Calculated properties

monoclinic TiSiN2O (Cc, #9) by MACE-MPA-0+D3(BJ) (machine-learned potential) (remark: doubtful: it relaxed to a cell whose proportions differ from the given one's by over 8%) → volume 13.4 Å³/atom
cubic Rb2NaCoF6 (rubidium sodium cobalt fluoride) (Fm-3m, #225), (110)-oriented surface, 6.1 Å thick by hybrid DFT (HSE06) → theoretical band gap 3.98 eV
monoclinic Pd2TeSe3 (Pc, #7), neutral Se_Te center, calculated in a cell of 24 atoms by rev-vdW-DF2 → mean outward shift of the defect site's first shell of neighbours -0.071 Å, largest shift of a host atom 0.102 Å
orthorhombic V3B4 (vanadium boride) (Immm, #71), (100)-oriented surface, 4.4 Å thick by DFT (r2SCAN) → density of states within about 0.2 eV of the Fermi level 0.515 states/eV per atom
beta-silicon nitride (P6_3/m, #176), S_N center (site 1 of 2), 1 of 16 replaced by GFN1-xTB (tight binding) → theoretical widest gap near the Fermi level 3.388 eV, theoretical gap between filled and empty levels 0.000 eV; vs experiment: undoped Si3N4 (amorphous): band gap 5.0 eV (stoichiometric)
CsCl-type AlPt (110), 4.3 Å thick by DFT-PBE (remark: doubtful: it includes the strain energy of another functional's geometry) → surface energy 1.04 J/m2
IrRh2Al3 (C2/m), Sn substituting for Al (next to 2 Ir and 6 Rh), 1 in 12 by DFT-PBE → density of states within about 0.4 eV of the Fermi level 0.357 states/eV per atom
trigonal Zn2SSe (11-20) (P3m1, #156), 3.9 Å thick by DFT-PBE → surface energy 0.23 J/m2
rhombohedral ZrTiC (zirconium titanium carbide) (R3m, #160) by DFT (LDA) (remark: doubtful: it includes the strain energy of another functional's geometry) → formation energy -0.65 eV/atom
zincblende boron phosphide by PET-OMAD-S+D3(BJ) (machine-learned potential) → formation energy -0.46 eV/atom; vs experiment: formation enthalpy -0.598 eV per atom (give or take 0.024, from β-rhombohedral boron and white phosphorus, at 298 K, by fluorine combustion calorimetry)
monoclinic Bi2Y2Se3Te3 (Cm, #8), two-dimensional crystal, 1 monolayer by PBE0@PBE (remark: doubtful) → ionization energy 5.95 eV
w-BN (P63mc), Zn substituting for B, 1 in 18 by PBE+D3 → theoretical widest gap near the Fermi level 4.835 eV, theoretical gap between filled and empty levels 0.000 eV; vs experiment: undoped BN (phase not stated): band gap 6.4 eV (300 K, indirect)
hexagonal HfAlN2F (11-20) (P-6m2, #187), 11.6 Å thick by optB88-vdW → ionization energy 4.27 eV
monoclinic InScAl2O6 (indium scandium aluminum oxide) (P2_1/c, #14), (010)-oriented surface, 7.7 Å thick by r²SCAN+rVV10 → surface energy 1.51 J/m2
monoclinic GePtS2Se2 (P2/m, #10) by DFT (LDA) (remark: doubtful: it includes the strain energy of another functional's geometry) → formation energy -0.37 eV/atom
rhombohedral SnPS3 (R-3, #148), two-dimensional crystal, 2-layer by rev-vdW-DF2 → electron affinity 4.30 eV